DFT results

[SevenNet-l3i5 (machine-learned potential)] tetragonal ZrAlGa2 in P4/mmm: E_form = -0.5 eV atom⁻¹
[optPBE-vdW] AlB2-type manganese diboride: atomic volume = 8 Å³ per atom; vs observed: volume 7.93 Å³/atom (diffraction)
[SCAN] Mg2ZnS3 in P63/mcm, on the lattice of Mg2ZnSe3: theoretical smallest valence-to-conduction band gap at the same k-point = 2.681 eV
[TASK] RbLiCaSe2 in I-4m2: CBM effective mass = 0.78 mₑ
[SG4] hexagonal BaMgCd in P-6m2: mean density of states in a window of roughly ±0.2 eV centred on EF = 0.800 states/eV per atom, average Fermi velocity = 4.203 10⁵ m/s, ħω_p (directional average) = 3.802 eV, ab-plane unscreened plasma frequency = 4.145 eV, bare c-axis plasma frequency ωp,c = 3.001 eV, product of resistivity and electron mean free path, averaged over directions = 18.09 10⁻¹⁶ Ω m²
[DFT (r2SCAN)] NbPt2 in Immm: mean density of states in a window of roughly ±0.2 eV centred on EF = 0.523 states/eV per atom, average Fermi velocity = 6.428 10⁵ m/s
[DFT (r2SCAN)] rhombohedral BaSn2I6 in R-3m: directional harmonic mean hole mass ⟨1/mh*⟩⁻¹ = 1.515 mₑ
[DFT (r2SCAN)] rhombohedral strontium zinc oxide in R-3m, +2% (10-10) biaxial strain (remark: without LO-TO splitting): highest-frequency Γ mode without LO–TO splitting = 745 cm-1
[DFT (LDA)] BAl3P2Sb2 in Cm: mean density of states in a window of roughly ±0.2 eV centred on EF = 0.067 states/eV per atom
[AM05] orthorhombic CsMgAgS2 in Cmme: bulk modulus B0 = 22 GPa
[optB88-vdW] rhombohedral Sc2Co3Ga in R-3m (remark: doubtful: it includes the strain energy of another functional's geometry): E_form = -0.5 eV atom⁻¹
[WC] rhombohedral strontium stannate in R-3c: E_form = -2.3 eV atom⁻¹
[DFT (r2SCAN)] tetragonal ZrAu2 in I4/mmm, using the NbAu2 cell parameters: mean density of states in a window of roughly ±0.2 eV centred on EF = 0.711 states/eV per atom, average Fermi velocity = 6.392 10⁵ m/s
[DFT (PBEsol)] orthorhombic SrNiRuSiGe in C2221: bulk modulus B0 = 92 GPa
[DFT (PBEsol)] monoclinic La4Ga4SeS in C2/m: E_form = -1.3 eV atom⁻¹
[DFT (LDA)] SnO in Fm-3m: atomic volume = 16 Å³ per atom; vs observed: SnO (P4/nmm): volume 17.48 Å³/atom (diffraction)